Simulation summary

At the non-SCC DFTB+LJ (tight binding) level, an ultrathin sheet of molybdenum disulfide (MoS2) (uniaxial Δa/a_0 = +1.5%, with a the shortest lattice vector) shows a calculated energy gap of 1.15 eV.

At the GFN1-xTB (tight binding) level, Ge3Si (P3m1) ([1-100], [0001] shear strain component = +5.4%) (remark: doubtful: so small a gap may close between the k-points) shows a calculated energy gap of 0.09 eV.

At the DFT (PBEsol) level, Ga3N2Sb (I-4m2) shows a calculated energy gap of 0.00 eV.

According to PBE+D3(BJ), HgCdS2 (P3m1) (lattice parameters set to HgZnS2 values) has a calculated energy gap of 0.42 eV.

At the DFT (PBEsol) level, Sn2Si3 (Imm2) (-1% (100) biaxial strain) shows a calculated energy gap of 0.00 eV.

At the DFT (PBE) level, CeZn5 (P6/mmm) shows a calculated energy gap of 0.00 eV.

According to DFT (PBEsol), VHfCN (P4/mmm) has a calculated energy gap of 0.00 eV.

According to HSE06@PBE, yttrium orthoaluminate (YAlO3) (R-3c) has a calculated energy gap of 7.05 eV.

In the lab, YNbO4 (monoclinic fergusonite, C2/c) shows a band gap of 4.55 eV (powder, UV-vis diffuse reflectance). According to DFT (PBE), yttrium niobate (YNbO4) (P-4m2) has a calculated energy gap of 1.69 eV.

According to GW (G₀W₀@PBE), Sr3PCl3 (Pm-3m) has a calculated energy gap of 2.86 eV.

According to DFT-LDA, GeSi4C5 (P3m1) has a calculated energy gap of 1.75 eV.

At the r2SCAN meta-GGA level, an ultrathin sheet of WSTe shows a calculated energy gap of 1.27 eV.

At the HSE06@PBE level, Si3CO8 (C2) shows a calculated energy gap of 7.89 eV.

According to DFT (PBEsol), NbMoPt4Si6 (Pm) (uniaxial ε_[010] = -1.5%, ε_⊥ = 0) has a calculated energy gap of 0.00 eV.

According to DFT (PBEsol), sodium hexachlorostannate (Na2SnCl6) (Fm-3m) has a calculated energy gap of 2.24 eV.

At the HSE06 hybrid DFT level, SnSi4Ge5 (Cm) (+1.6% uniaxial strain along [001]) (remark: doubtful: the k-points may have missed a band edge, or a crossing of bands) shows a calculated energy gap of 0.91 eV.

Experimentally, unstrained SiO2 (amorphous) has a band gap of 8.9 eV (approximate). According to PBE+D3(BJ), high quartz (silica) (biaxially strained by +1% in the (0001) plane, cell otherwise fixed) has a calculated energy gap of 5.54 eV.

According to DFT (PBEsol), Hf5NbC6 (C2/m) has a calculated energy gap of 0.00 eV.

At the HSE06@PBE level, Al4TeSe2S (P3m1) shows a calculated energy gap of 1.18 eV.

Experiment gives AlN (wurtzite, P63mc) a band gap of 6.2 eV (298 K). According to PBEsol0, layered hexagonal aluminum nitride has a calculated energy gap of 5.59 eV.

When AgSbSe2 (Fm-3m) at ambient pressure is measured, the band gap is 0.58 eV (298 K). According to HSE06 hybrid DFT, silver antimony selenide (AgSbSe2) (P3m1) (P = 4 GPa) has a calculated energy gap of 0.47 eV.

As measured, CuSbSe2 (phase not stated) has a band gap of 1.1 eV (direct, p-type). At the r2SCAN+rVV10 level, copper antimony diselenide (CuSbSe2) (R3m) shows a calculated energy gap of 0.00 eV.

At the PBE0 level, Al2PAs (R3m) (lattice parameters set to Ga2PAs values) shows a calculated energy gap of 2.79 eV.

According to SCAN, SnGeTe2 (C2) has a calculated energy gap of 0.00 eV.